First-principles data

| Crystal | Space group | lab value | Method | Average volume per atom [Å^3/atom] |
|---|---|---|---|---|
| NaTaB2O6 | Pmn21 | - | HSE06 | 13.7 |
| Tl3PS6 | P1 | - | r2SCAN | 30.1 |
| Sr2CuAuAs2 | Pmmn | - | r2SCAN+rVV10 | 23.2 |
| Ca2AuSb | Fm-3m | - | r2SCAN | 26.3 |
| Li2AgLuCl6 | C2/m | - | r2SCAN | 23.1 |
| SrAgSb | P6_3/mmc | volume = 27.93 Å³/atom (diffraction) | PBE | 29.1 |
| PbGd2Se4 | Fd-3m | - | r2SCAN | 32.4 |
| Cs2NaAlSb2 | Ibam | - | r2SCAN | 37.5 |
| YSnGe | Cmcm | - | r2SCAN | 23.9 |
| Li2CrO3 | Fddd | - | r2SCAN | 8.3 |
| Na2SnS3 | Cc | - | r2SCAN | 24.5 |
| BaSr2Au2As2 | Immm | - | PBE | 28.8 |
| Na2ZnSiO4 | Pc | volume = 12.51 Å³/atom (diffraction) | HSE06 | 12.6 |
| Mn2CoNi | Imm2 | - | r2SCAN | 12.1 |
| V6GaAl | Pm-3 | - | PBE | 13.8 |
| CsRbPtAs2 | Cmcm | - | r2SCAN+rVV10 | 31.1 |